Within r²SCAN, NaMnO2 (P-1) (-0.5% uniaxial strain along [001]) (remark: doubtful: it includes the strain energy of another functional's geometry) is found to have a strain energy of -0.523 meV per atom.
Within PBE, Si2CGe (R3m, no. 160) ((0001) plane strained biaxially by +1.6%) (remark: doubtful) is found to have a lattice parameter c of 17.75 Å and an out-of-plane strain normal to (0001) of -0.877 %.
AuAgZn2 (P4/mmm, no. 123) was studied in optB88-vdW, where its N(E_F) equals 0.234 states/eV per atom and its mean Fermi speed equals 14.24 10⁵ m/s.
Within MACE-MPA-0 (machine-learned potential), Mn3FeGe4 (R3, no. 146) (P = 6 GPa) is found to have a volume of 12.7 Å^3/atom.
Within PBEsol, AuCu2I3 (P3m1, no. 156) is found to have an average electron effective mass of 0.10 m_0.
A sheet of MoS2 (-1.6% uniaxial strain in its plane, at right angles to a shortest lattice vector) was studied in HSE06@PBE, where its IP equals 6.05 eV.
Within LDA, a two-dimensional crystal of manganese thiophosphate (MnPS3) (in the MnPSe3 lattice) (remark: doubtful: the gap is so narrow that the bands may be crossed or inverted) is found to have a calculated band gap of 0.05 eV.
CsBa2AsBr2 (P-6m2, no. 187) ((0001) plane strained biaxially by -0.75%) was studied in PBE (remark: doubtful), where its total (electronic + ionic) dielectric constant equals 12.4.
Within HSE06@PBE, gallium monophosphide (GaP) (R-3m, no. 166) (P = 4 GPa) is found to have a calculated band gap of 1.38 eV. When GaP (F-43m) is measured, the band gap is 2.24 eV (p-type).
In6GaAlN8 (P3m1, no. 156) (-1.5% [0001] uniaxial strain) was studied in HSE06@PBE, where its calculated band gap equals 1.38 eV.
A two-dimensional crystal of ReMoS4 was studied in PBE, where its calculated band gap equals 0.34 eV.
Within r2SCAN+D3(BJ), a two-dimensional crystal of gallium monosulfide (GaS) (in the GaSe lattice) is found to have a conduction band minimum below the vacuum level of 4.29 eV.
InAgO (Cmme, no. 67) was studied in AM05 (remark: doubtful: the average over energy may be far from the value at the Fermi level itself, and can even change the other way), where its average DOS within approximately ±0.4 eV of the Fermi level equals 0.130 states/eV per atom.
Within PBE, NaCrSe2 (C2/m, no. 12) (remark: not the ground state; doubtful) is found to have an average electron effective mass of 0.51 m_0.
Within r²SCAN, WC-type NbN (P-6m2) is found to have an average DOS within approximately ±0.2 eV of the Fermi level of 0.078 states/eV per atom.
Within PBEsol, CsRbHfF6 (P3m1, no. 156) is found to have an enthalpy of formation of -3.48 eV atom⁻¹.
Mg2PBr (P3m1, no. 156) was studied in SCAN, where its enthalpy of formation equals -1.15 eV atom⁻¹.
cubic strontium titanium trioxide was studied in PBE0, where its calculated direct band gap equals 4.438 eV. In the lab, SrTiO3 (Pm-3m) shows a smallest direct gap of 3.75 eV (cubic perovskite, Γ-Γ).
Within PET-OMat-S (machine-learned potential), Fe2PtPdNi8 (P2/m, no. 10) is found to have an enthalpy of formation of -0.06 eV atom⁻¹.
Re2Co4TlGa (R-3m, no. 166) (in the Mn2Co4TlGa lattice) was studied in PBE, where its magnetization M equals 0.47 μB per atom.
Within r²SCAN, ScSn3Ge4 (Pm-3m) (remark: doubtful) is found to have an average DOS within approximately ±0.2 eV of the Fermi level of 0.590 states/eV per atom.
Within PBE+D3, copper(I) tetrathiophosphate (Cu3PS4) (Pc, no. 7) (remark: doubtful: it includes the strain energy of another functional's geometry) is found to have an enthalpy of formation of -0.22 eV atom⁻¹.
L10 CoPd was studied in PBEsol, where its average DOS within approximately ±0.2 eV of the Fermi level equals 1.209 states/eV per atom, its mean Fermi speed equals 3.368 10⁵ m/s, its spin polarisation of the electronic states near the Fermi level equals -75.52 % and its maximum site-projected spin moment equals 1.883 Bohr magnetons. In experiments on Co0.5Pd0.5 (alloy, Fm-3m), the ordered moment is 1.97 μB (for Co, magnetic diffuse neutron scattering).
BaCa2Ti3O9 (Cmmm) (+1.5% biaxial strain in the (100) plane, other dimensions held) was studied in PET-OMat-S (machine-learned potential), where its strain energy equals 6.641 meV per atom and its average in-plane stress (tensile positive) equals 5.598 GPa.